First-principles data

PET-OMat-S+D3(BJ) (machine-learned potential) predicts that tetragonal Hf2Pd2GaBi (space group P-4m2) has an elastic tensor component C44 of 59.65 GPa, a Poisson's ratio (Voigt–Reuss–Hill average) of 0.315, a polycrystalline longitudinal sound velocity of 4.183 km/s, a shear sound speed (polycrystalline) of 2.173 km/s and a Debye characteristic temperature from elastic data of 264.7 K.
PBEsol gives Sr2NI (space group R-3m) an elastic tensor component C33 of 84.98 GPa, an elastic tensor component C44 of 25.81 GPa, a Poisson's ratio (Voigt–Reuss–Hill average) of 0.251, a polycrystalline longitudinal sound velocity of 4.085 km/s, a shear sound speed (polycrystalline) of 2.357 km/s and a Debye characteristic temperature from elastic data of 262.8 K.
r2SCAN predicts that Nb4InAlC2 (space group P-6m2) (on the lattice of V4InAlC2) has an average DOS within approximately ±0.2 eV of the Fermi level of 0.333 states/eV per atom.
PBEsol predicts that cubic LiHfIrSn (space group F-43m) (remark: without LO-TO splitting) has a highest optical phonon frequency at Γ of 387 1/cm.
DD-RSH-CAM gives Mg3TeSe2 (space group Immm) a calculated band gap of 1.62 eV.
HSE06 gives orthorhombic ScFeC2 (space group Amm2) a net spin moment of 0.44 μB per atom.
PBEsol predicts that rhombohedral MgGeN2 (space group R-3m) has a Debye characteristic temperature from elastic data of 819.9 K.
HSE06 predicts that tetragonal Hf3Ta2C3N2 (space group I4/mmm) has a formation enthalpy of -1.23 eV atom⁻¹.
WC predicts that orthorhombic Ta5WMo6 (space group Immm) has a calculated band gap of 0.00 eV.
Experimentally, C6H10Cl4N4Pt (P-1) at ambient pressure has a volume of 12.77 Å³/atom (293 K, diffraction). rVV10 predicts that triclinic C6H10Cl4N4Pt (space group P-1) (at 6 GPa) has a volume per atom of 10.1 A^3/atom.
PBEsol predicts that tetragonal ScPb2TaO6 (space group I4/m) has a calculated smallest direct gap of 2.352 eV.
In the lab, PtSe2 (P-3m1) shows a volume of 20.18 Å³/atom (diffraction). r²SCAN+rVV10 predicts that sudovikovite (PtSe2) has a volume per atom of 21.3 A^3/atom.
r2SCAN predicts that monoclinic Ti4CoAl3 (space group Cm) (-1% biaxial strain in the (001) plane) has a volume per atom of 15.2 A^3/atom.
SevenNet-l3i5 (machine-learned potential) gives orthorhombic GdCu2 (space group Imma) (+3% biaxial strain in the (001) plane, other dimensions held) an energy difference ΔE with respect to the unstrained lattice of 14.73 meV per atom and a ⟨σ_∥⟩ (tension positive) of 4.017 GPa.
r²SCAN+D3(BJ) gives Al2Se3S2 (space group Cm) (-2% uniaxial strain along [010]) (remark: doubtful) a hole effective mass (harmonic mean over directions) of 1.195 m₀.
vdW-DF2 predicts that FeB2 (space group P6/mmm) (on the lattice of AlB2) has a net spin moment of 0.93 μB per atom.
PBEsol gives Ti4RuCo4Ni (space group P4/mmm) (-0.75% biaxial strain in the (001) plane) a volume per atom of 12.3 A^3/atom.
rev-vdW-DF2 gives trigonal In7GaTe3Se5 (space group P3m1) a volume per atom of 31.7 A^3/atom.
PBEsol+DMFT gives orthorhombic Ru2PtAl3 (space group Cmmm) a largest local d moment surviving at long times in the paramagnet of 0.062 μB, a largest instantaneous d-shell moment m_inst of 1.355 μB and a ratio of the quasiparticle effective mass to the band mass of 1.086.
r2SCAN predicts that tetragonal YCdAsO (space group P4/nmm) has a formation enthalpy of -1.95 eV atom⁻¹.
PBEsol predicts that Rb2Sc2P2S (space group I4/mmm) has an average DOS within approximately ±0.2 eV of the Fermi level of 0.336 states/eV per atom.
PBEsol predicts that In4Co (space group Ibam) (on the lattice of Mg4Co) has an average nearest-neighbor distance of 2.645 Å and a mean distance d_avg of the 2 nearest atoms from the In site of 2.669 Å.
r²SCAN+D3(BJ) predicts that LiIrS2 (space group P-3m1) has a formation enthalpy of -0.97 eV atom⁻¹.
PET-OMat-S (machine-learned potential) predicts that tetragonal Ni3Sb (space group I4/mmm) has an elastic tensor component C44 of 60.54 GPa, a Poisson's ratio (Voigt–Reuss–Hill average) of 0.377, a polycrystalline longitudinal sound velocity of 4.829 km/s, a shear sound speed (polycrystalline) of 2.147 km/s and a Debye characteristic temperature from elastic data of 307.7 K.
rVV10 predicts that C6Cl4O2 (space group P21/c) (+4.5% biaxial strain in the (001) plane) has a calculated smallest direct gap of 1.395 eV.
LDA gives orthorhombic TaNb2Si6 (space group I212121) (I212121 order with 67% unlike pairs) a calculated band gap of 0.00 eV.
r2SCAN predicts that trigonal HfZr3Ti3Ga (space group P3m1) has a volume per atom of 19.8 A^3/atom.
PBEsol predicts that trigonal Hf3CoNi2Si3 (space group P3m1) (+4.5% uniaxial strain along [0001]) has a volume per atom of 16.2 A^3/atom.
LDA gives Cd2SSe (space group I41/amd) a calculated band gap of 0.00 eV.
PET-OMat-S (machine-learned potential) gives orthorhombic Nb6Mo5Co (space group Immm) a lowest zone-centre optic mode frequency (negative when imaginary) of 125.2 1/cm.
evGW0@r²SCAN gives Na3TaF8 (space group C2/c) a calculated band gap of 10.04 eV.
r2SCAN predicts that tetragonal Ir2Cu2Al3 (space group I4mm) (on the lattice of Co2Cu2Al3) has an average DOS within approximately ±0.2 eV of the Fermi level of 0.194 states/eV per atom.